Simulation summary

Crystal  Symmetry  System  Method  Atomic volume [A^3/atom]  expt.
C10H8N2S  P-1  at 4.5 GPa  r2SCAN+D3(BJ)-ATM  8.4  C10H8N2S (P-1) at ambient pressure: volume 10.49 Å³/atom (120 K, diffraction)
Na6Si2O7  P2/c  +2% biaxial strain in the (001) plane  r2SCAN  13.0  -